DFT results

Within HSE06, LaMn2Ge2N (space group Cmmm) (+2% biaxial strain in the (001) plane) is found to have a volume of 17 Å3/atom.
TiRhP (space group F-43m) was studied in PBEsol+DMFT, where its highest long-lived on-site d-electron moment in the paramagnetic (PM) phase equals 0.077 Bohr magnetons and its largest instantaneous d-shell magnetic moment equals 1.548 Bohr magnetons.
In3NPAs (space group P3m1) was studied in rev-vdW-DF2, where its calculated Eg equals 0.0 eV.
Pb4CdSTe4 (space group R3m) was studied in HSE06 (remark: doubtful: it includes the strain energy of another functional's geometry), where its ΔHf equals -0.5 eV/atom.
Zr2GaN (space group R-3m) was studied in r²SCAN (remark: without LO-TO splitting), where its highest optical phonon frequency at Γ equals 503 cm-1.
RbNa2TeF (space group P4/mmm) was studied in r²SCAN, where its calculated smallest valence-to-conduction band gap at the same k-point equals 2.169 eV.
Within HSE06, Cu2HgGeS3Se (space group Cm) (remark: doubtful: it includes the strain energy of another functional's geometry) is found to have a ΔHf of -0.4 eV/atom.
AgZr (space group P-3m1) was studied in TM, where its volume equals 20 Å3/atom. Experimentally, AgZr (P4/nmm) has a volume of 19.85 Å³/atom (diffraction).
NaCaCdP (space group F-43m) was studied in PET-OMAD-S (machine-learned potential), where its ΔHf equals -0.4 eV/atom.
NbPt (space group P2/m) (on the lattice of NbCu) was studied in LDA (VWN), where its density of electronic states g(E) within roughly 0.2 eV on either side of the Fermi level equals 0.521 states/eV per atom.
Ca2TaN3 (space group C2/c) was studied in GGA-PBEsol, where its volume equals 15 Å3/atom.
Within r²SCAN, CsCdClBr2 (space group P21/m) is found to have a CBM effective mass of 0.43 m_0.
Within GGA-PBEsol, ScInW2O8 (space group P-3m1) (at 4 GPa) is found to have a volume of 16 Å3/atom.
Within LDA, LuCuSe2 (space group R-3m) (remark: without LO-TO splitting) is found to have a highest optical phonon frequency at Γ of 341 cm-1.
Within GGA-PBEsol, In2Ga4P3Bi3 (space group P3m1) (remark: without LO-TO splitting) is found to have a highest optical phonon frequency at Γ of 328 cm-1.
Within rev-vdW-DF2, LaAg2GeSi (space group I4mm) (-1.2% biaxial strain in the (001) plane) is found to have a calculated Eg of 0.0 eV.